{"formula": "A-type La2O3", "case": "(0001) biaxial strain, ε = -1.2%", "expt.": "unstrained La2O3 (P-3m1): a = 3.938 Å, density = 6.51 g/cm³ (approximate)", "xc": "GGA-PBEsol", "cell parameter a [Å]": 3.858, "unit cell dimension c [Å]": 6.129, "mass per unit volume [g/cm3]": 6.849, "average nearest-neighbor distance [Å]": 2.400, "shortest center-to-vertex distance in the O coordination polyhedron [Å]": 2.328, "largest O–ligand distance in the first coordination shell [Å]": 2.689}
{"formula": "TiRu2Al", "sg": "No. 123", "xc": "GGA-PBEsol", "cell parameter a [Å]": 4.234, "unit cell dimension c [Å]": 3.039, "mass per unit volume [g/cm3]": 8.440, "average nearest-neighbor distance [Å]": 2.606}
{"formula": "BeZnSeTe", "sg": "P3m1", "case": "-1% biaxial strain in the (0001) plane", "xc": "GGA-PBEsol", "cell parameter a [Å]": 3.921, "unit cell dimension c [Å]": 6.550, "mass per unit volume [g/cm3]": 5.351, "average nearest-neighbor distance [Å]": 2.320, "shortest center-to-vertex distance in the Be coordination polyhedron [Å]": 2.219, "largest Be–ligand distance in the first coordination shell [Å]": 2.415}
{"formula": "GaAl2P2Sb", "sg": "P3m1", "case": "+2% uniaxial strain along [0001]", "xc": "GGA-PBEsol", "cell parameter a [Å]": 4.000, "unit cell dimension c [Å]": 10.06, "mass per unit volume [g/cm3]": 3.661, "average nearest-neighbor distance [Å]": 2.424, "shortest center-to-vertex distance in the P coordination polyhedron [Å]": 2.374, "largest P–ligand distance in the first coordination shell [Å]": 2.430}
{"formula": "GaBP2", "sg": "P3m1", "case": "+3.6% biaxial strain in the (0001) plane", "xc": "GGA-PBEsol", "cell parameter a [Å]": 3.614, "unit cell dimension c [Å]": 5.855, "mass per unit volume [g/cm3]": 3.573, "average nearest-neighbor distance [Å]": 2.104, "shortest center-to-vertex distance in the P coordination polyhedron [Å]": 1.979, "largest P–ligand distance in the first coordination shell [Å]": 2.342}
{"formula": "α-Li2O", "expt.": "a = 4.61 Å (fluorite), density = 2.013 g/cm³ (given as specific gravity)", "xc": "GGA-PBEsol", "cell parameter a [Å]": 4.586, "mass per unit volume [g/cm3]": 2.058, "average nearest-neighbor distance [Å]": 1.986, "avg. distance from Li to its 4 NNs [Å]": 1.986}
{"formula": "B2 CoAl", "sg": "No. 221", "expt.": "a = 2.85 Å (CsCl type), density = 6.14 g/cm³ (B2, from lattice parameters)", "xc": "GGA-PBEsol", "cell parameter a [Å]": 2.822, "mass per unit volume [g/cm3]": 6.350, "average nearest-neighbor distance [Å]": 2.444, "shortest center-to-vertex distance in the Al coordination polyhedron [Å]": 2.444, "largest Al–ligand distance in the first coordination shell [Å]": 2.444}
{"formula": "zincblende AlAs", "case": "[111] axis strained uniaxially by -0.5%", "expt.": "unstrained AlAs (cubic, F-43m): a = 5.66 Å (single crystal, 300 K); unstrained AlAs (zincblende, F-43m): density = 3.76 g/cm³ (calculated from lattice parameter)", "xc": "GGA-PBEsol", "cell parameter a [Å]": 5.668, "mass per unit volume [g/cm3]": 3.716, "average nearest-neighbor distance [Å]": 2.451, "shortest center-to-vertex distance in the As coordination polyhedron [Å]": 2.451, "largest As–ligand distance in the first coordination shell [Å]": 2.456, "mean ε_trans [%]": 0.106}
{"formula": "layered LiRhO2", "expt.": "a = 3.018, c = 14.2 Å (powder)", "xc": "GGA-PBEsol", "cell parameter a [Å]": 3.050, "unit cell dimension c [Å]": 13.91, "mass per unit volume [g/cm3]": 6.304, "average nearest-neighbor distance [Å]": 2.082, "shortest center-to-vertex distance in the Rh coordination polyhedron [Å]": 2.053, "largest Rh–ligand distance in the first coordination shell [Å]": 2.053}
{"formula": "AlCu", "sg": "No. 156", "expt.": "AlCu (body-centered orthorhombic): density = 5.13 g/cm³", "xc": "GGA-PBEsol", "cell parameter a [Å]": 2.745, "unit cell dimension c [Å]": 8.266, "mass per unit volume [g/cm3]": 5.576, "average nearest-neighbor distance [Å]": 2.532}
{"formula": "AlBNAs", "sg": "No. 160", "case": "under an applied pressure of 6 GPa", "xc": "GGA-PBEsol", "cell parameter a [Å]": 3.213, "unit cell dimension c [Å]": 16.06, "mass per unit volume [g/cm3]": 4.397, "average nearest-neighbor distance [Å]": 1.774, "shortest center-to-vertex distance in the Al coordination polyhedron [Å]": 1.931, "largest Al–ligand distance in the first coordination shell [Å]": 1.931}
{"formula": "rock-salt NaF", "sg": "Fm-3m", "case": "at 1.5 GPa", "expt.": "NaF (Fm-3m) at ambient pressure: a = 4.62 Å (298 K), density = 2.79 g/cm³ (293 K)", "xc": "GGA-PBEsol", "cell parameter a [Å]": 4.590, "mass per unit volume [g/cm3]": 2.883, "average nearest-neighbor distance [Å]": 2.295, "shortest center-to-vertex distance in the Na coordination polyhedron [Å]": 2.295, "largest Na–ligand distance in the first coordination shell [Å]": 2.295, "relative volume change [%]": -2.703}
{"formula": "Ti2AlN MAX phase", "expt.": "a = 2.98, c = 13.61 Å (MAX phase), density = 4.3 g/cm³ (H phase, from X-ray lattice parameters)", "xc": "GGA-PBEsol", "cell parameter a [Å]": 2.965, "unit cell dimension c [Å]": 13.53, "mass per unit volume [g/cm3]": 4.409, "average nearest-neighbor distance [Å]": 2.250}
{"formula": "InB3N4", "sg": "No. 215", "xc": "GGA-PBEsol", "cell parameter a [Å]": 3.994, "mass per unit volume [g/cm3]": 5.297, "average nearest-neighbor distance [Å]": 1.703, "shortest center-to-vertex distance in the In coordination polyhedron [Å]": 1.962, "largest In–ligand distance in the first coordination shell [Å]": 1.962}
{"formula": "B11 TiCu", "expt.": "a = 3.11, c = 5.89 Å (γ, B11); TiCu (amorphous): density = 6.25 g/cm³", "xc": "GGA-PBEsol", "cell parameter a [Å]": 3.077, "unit cell dimension c [Å]": 5.843, "mass per unit volume [g/cm3]": 6.690, "average nearest-neighbor distance [Å]": 2.566}
{"formula": "Hf2Ge", "sg": "I4/mcm", "case": "+1.2% biaxial strain in the (001) plane", "expt.": "unstrained Hf2Ge (I4/mcm): a = 6.595 Å (polycrystal, powder X-ray diffraction)", "xc": "GGA-PBEsol", "cell parameter a [Å]": 6.634, "unit cell dimension c [Å]": 5.212, "mass per unit volume [g/cm3]": 12.44, "average nearest-neighbor distance [Å]": 2.753, "shortest center-to-vertex distance in the Ge coordination polyhedron [Å]": 2.606, "largest Ge–ligand distance in the first coordination shell [Å]": 2.827}
{"formula": "scheelite-type SrMoO4", "expt.": "a = 5.411, c = 12.056 Å (diffraction), density = 4.662 g/cm³ (scheelite)", "xc": "r2SCAN meta-GGA", "cell parameter a [Å]": 5.420, "unit cell dimension c [Å]": 11.98, "mass per unit volume [g/cm3]": 4.671, "average nearest-neighbor distance [Å]": 1.912}
{"formula": "antifluorite Li2Te", "sg": "No. 225", "expt.": "a = 6.51 Å (cF12), density = 3.39 g/cm³ (fluorite, X-ray)", "xc": "GGA-PBEsol", "cell parameter a [Å]": 6.448, "mass per unit volume [g/cm3]": 3.506, "average nearest-neighbor distance [Å]": 2.792, "shortest center-to-vertex distance in the Li coordination polyhedron [Å]": 2.792, "largest Li–ligand distance in the first coordination shell [Å]": 2.792}
{"formula": "Sc2InN3", "sg": "No. 139", "case": "(001) biaxial strain, ε = -0.75%", "xc": "GGA-PBEsol", "cell parameter a [Å]": 3.178, "unit cell dimension c [Å]": 13.76, "mass per unit volume [g/cm3]": 5.898, "average nearest-neighbor distance [Å]": 2.217, "shortest center-to-vertex distance in the N coordination polyhedron [Å]": 2.202, "largest N–ligand distance in the first coordination shell [Å]": 2.363}
{"formula": "cubic ZnS", "case": "under an applied pressure of 10 GPa", "expt.": "ZnS (sphalerite, F-43m) at ambient pressure: a = 5.409 Å (298 K); ZnS (β, F-43m) at ambient pressure: density = 4.09 g/cm³ (300 K)", "xc": "GGA-PBEsol", "cell parameter a [Å]": 5.176, "mass per unit volume [g/cm3]": 4.668, "average nearest-neighbor distance [Å]": 2.241, "shortest center-to-vertex distance in the S coordination polyhedron [Å]": 2.241, "largest S–ligand distance in the first coordination shell [Å]": 2.241, "relative volume change [%]": -9.501}
{"formula": "SiC", "sg": "No. 156", "case": "under an applied pressure of 7.5 GPa", "expt.": "SiC (6H, P63mc) at ambient pressure: density = 3.21 g/cm³ (calculated from cell, X-ray)", "xc": "GGA-PBEsol", "cell parameter a [Å]": 3.048, "unit cell dimension c [Å]": 12.47, "mass per unit volume [g/cm3]": 3.320, "average nearest-neighbor distance [Å]": 1.866, "shortest center-to-vertex distance in the Si coordination polyhedron [Å]": 1.865, "largest Si–ligand distance in the first coordination shell [Å]": 1.874}
{"formula": "TiAl2", "sg": "I4/mmm", "expt.": "TiAl2 (I41/amd): density = 3.512 g/cm³ (X-ray density)", "xc": "r2SCAN meta-GGA", "cell parameter a [Å]": 2.888, "unit cell dimension c [Å]": 11.50, "mass per unit volume [g/cm3]": 3.525, "average nearest-neighbor distance [Å]": 2.789}
{"formula": "BN", "sg": "No. 216", "case": "(111) biaxial strain, ε = +1%", "expt.": "unstrained BN (cubic, F-43m): density = 3.49 g/cm³ (polycrystal, compact pressed at 2440 C, no residual graphitic BN, water immersion); unstrained BN (zincblende, F-43m): a = 3.616 Å (X-ray powder diffraction)", "xc": "GGA-PBEsol", "cell parameter a [Å]": 3.629, "mass per unit volume [g/cm3]": 3.448, "average nearest-neighbor distance [Å]": 1.561, "shortest center-to-vertex distance in the B coordination polyhedron [Å]": 1.561, "largest B–ligand distance in the first coordination shell [Å]": 1.575, "out-of-plane strain normal to (111) [%]": -0.157}
{"formula": "GaAlBP3", "sg": "No. 156", "xc": "GGA-PBEsol", "cell parameter a [Å]": 3.628, "unit cell dimension c [Å]": 9.097, "mass per unit volume [g/cm3]": 3.210, "average nearest-neighbor distance [Å]": 2.163}
{"formula": "W2Mo", "sg": "I4/mmm", "xc": "GGA-PBEsol", "cell parameter a [Å]": 3.145, "unit cell dimension c [Å]": 9.448, "mass per unit volume [g/cm3]": 16.48, "average nearest-neighbor distance [Å]": 2.724}
{"formula": "graphite (C)", "sg": "P63/mmc", "expt.": "a = 2.456, c = 6.706 Å (graphite), density = 3.52 g/cm³ (hexagonal diamond (lonsdaleite, 2H), theoretical density from lattice constants)", "xc": "rev-vdW-DF2", "cell parameter a [Å]": 2.468, "unit cell dimension c [Å]": 6.619, "mass per unit volume [g/cm3]": 2.284, "average nearest-neighbor distance [Å]": 1.425, "shortest center-to-vertex distance in the C coordination polyhedron [Å]": 1.425, "largest C–ligand distance in the first coordination shell [Å]": 1.425}
{"formula": "L12 ScAl3", "sg": "No. 221", "case": "(111) biaxial strain, ε = +1.6%", "expt.": "unstrained ScAl3 (Cu3Au type, Pm-3m): a = 4.1 Å; unstrained ScAl3 (Pm-3m): density = 3.032 g/cm³ (X-ray density)", "xc": "GGA-PBEsol", "cell parameter a [Å]": 4.106, "mass per unit volume [g/cm3]": 3.021, "average nearest-neighbor distance [Å]": 2.881, "shortest center-to-vertex distance in the Sc coordination polyhedron [Å]": 2.881, "largest Sc–ligand distance in the first coordination shell [Å]": 2.925, "out-of-plane strain normal to (111) [%]": -0.709}
{"formula": "ordered Sc0.5Ga0.5N", "sg": "No. 166", "case": "(0001) biaxial strain, ε = +0.5%", "xc": "GGA-PBEsol", "cell parameter a [Å]": 3.121, "unit cell dimension c [Å]": 14.72, "mass per unit volume [g/cm3]": 5.727, "average nearest-neighbor distance [Å]": 2.168, "shortest center-to-vertex distance in the N coordination polyhedron [Å]": 2.156, "largest N–ligand distance in the first coordination shell [Å]": 2.204}
{"formula": "cubic Mg2Sn", "expt.": "a = 6.765 Å (antifluorite, 298 K), density = 3.6 g/cm³ (antifluorite)", "xc": "GGA-PBEsol", "cell parameter a [Å]": 6.741, "mass per unit volume [g/cm3]": 3.627, "average nearest-neighbor distance [Å]": 2.919, "avg. distance from Sn to its 8 NNs [Å]": 2.919}
{"formula": "rocksalt BaS", "sg": "No. 225", "expt.": "a = 6.388 Å (cubic, 298 K), density = 4.25 g/cm³ (given as specific gravity)", "xc": "GGA-PBEsol", "cell parameter a [Å]": 6.341, "mass per unit volume [g/cm3]": 4.412, "average nearest-neighbor distance [Å]": 3.171, "shortest center-to-vertex distance in the Ba coordination polyhedron [Å]": 3.171, "largest Ba–ligand distance in the first coordination shell [Å]": 3.171}
{"formula": "wurtzite ZnO", "sg": "P63mc", "expt.": "a = 3.25, c = 5.2 Å, density = 5.6 g/cm³ (zincite, synthetic)", "xc": "GGA-PBEsol", "cell parameter a [Å]": 3.238, "unit cell dimension c [Å]": 5.225, "mass per unit volume [g/cm3]": 5.698, "average nearest-neighbor distance [Å]": 1.973, "shortest center-to-vertex distance in the Zn coordination polyhedron [Å]": 1.973, "largest Zn–ligand distance in the first coordination shell [Å]": 1.980}
{"formula": "tetragonal GeO2", "case": "(001) biaxial strain, ε = +0.5%", "expt.": "unstrained GeO2 (rutile, P42/mnm): a = 4.39, c = 2.86 Å; unstrained GeO2 (tetragonal, P42/mnm): density = 6.239 g/cm³ (298 K)", "xc": "GGA-PBEsol", "cell parameter a [Å]": 4.444, "unit cell dimension c [Å]": 2.874, "mass per unit volume [g/cm3]": 6.122, "average nearest-neighbor distance [Å]": 1.882, "shortest center-to-vertex distance in the O coordination polyhedron [Å]": 1.882, "largest O–ligand distance in the first coordination shell [Å]": 1.927}